Simulation summary

GaGeP (P3m1) by HSE06 → calculated E_g (direct) 1.588 eV, median optical transition energy 4.763 eV
trigonal CaBi2O6 (P-31m), (10-10) biaxial strain, ε = +1% by HSE06 (remark: doubtful: two programs disagree under PBEsol) → calculated E_g (direct) 3.012 eV
chalcopyrite AgInTe2, pressurized to 3 GPa by HSE06 → calculated E_g (direct) 1.138 eV; vs experimental value: AgInTe2 (I-42d) at ambient pressure: smallest direct gap = 1.12 eV (300 K, absorption)
C5H6N2O4 (P-1), at 6 GPa by HSE06+D3(BJ) → calculated E_g (direct) 4.444 eV
TiRuAl2 (F-43m), +0.75% biaxial strain in the (111) plane by ωB97X → calculated E_g (direct) 4.532 eV
monoclinic PS2 (C2), keeping the AsS2 lattice by LDA → calculated E_g (direct) 1.895 eV
monoclinic C5H4Br2OS2 (C2/c) by rVV10 → calculated E_g (direct) 2.253 eV
monoclinic Pb5CdSn2S8 (Cm) by r2SCAN → calculated E_g (direct) 0.890 eV
monoclinic Cs2Mg2KTlTe4 (Cm) by revPBE0 → calculated E_g (direct) 3.365 eV
C3H3BrN2O3 (P21/m) by MS0 → calculated E_g (direct) 3.441 eV
monoclinic C13H10N4O5 (C2), pressurized to 1 GPa by HSE06+D3(BJ) → calculated E_g (direct) 2.854 eV
chalcopyrite CdGeAs2 (I-42d), (100) biaxial strain, ε = -2.4% by B3LYP (remark: doubtful: the gap is so narrow that the bands may be crossed or inverted) → calculated E_g (direct) 0.096 eV; vs experimental value: unstrained CdGeAs2 (I-42d): band gap = 0.53 eV
cubic NbMnRhAl (F-43m) by HSE06 → calculated E_g (direct) 0.845 eV, isotropic shear modulus μ (Hill approximation) 139.2 GPa, Young's modulus (Voigt–Reuss–Hill average) 346.6 GPa, single-crystal elastic constant C11 399.4 GPa, single-crystal elastic constant C12 140.4 GPa, single-crystal elastic constant C44 146.1 GPa
triclinic C5H5NTe3 (P-1), (001) biaxial strain, ε = +1.2% by HISS → calculated E_g (direct) 1.185 eV
cubic LiNbCoAl (F-43m), -2.4% uniaxial strain parallel to [110] by PBEsol → calculated E_g (direct) 0.782 eV
orthorhombic Ca2Ga2O5 (Ima2), +1.2% uniaxial strain parallel to [010] by HSEsol → calculated E_g (direct) 3.771 eV, median optical transition energy 10.72 eV
monoclinic ZnAlInS2Te2 (C2) by B3LYP → calculated E_g (direct) 2.137 eV
orthorhombic Cd3ZnS2Te2 (Pmm2) by WC → calculated E_g (direct) 0.451 eV
hexagonal TiS2 (P63mc) by GW (G0W0@HSE06) → calculated E_g (direct) 1.452 eV
Ta4SeS11 (Pm) by r2SCAN (remark: doubtful: the gap is so narrow that the bands may be crossed or inverted) → calculated E_g (direct) 0.369 eV
K2InBiCl6 (R3) by mBJ → calculated E_g (direct) 3.036 eV
Y4HfSi3O14 (R-3m) by PBEsol → calculated E_g (direct) 4.418 eV
triclinic SrCaGe4O10 (P1) by HSE06 → calculated E_g (direct) 4.517 eV
CaAs (P-62m), -1% uniaxial strain along [0001] by HSE06 → calculated E_g (direct) 1.537 eV